How well do first-principles methods describe C8H36N4O16P4 (P-1)?

Volume. Calculations give 8.31 Å³/atom with r2SCAN+rVV10. In the lab it is 8.66 Å³/atom (296 K, diffraction).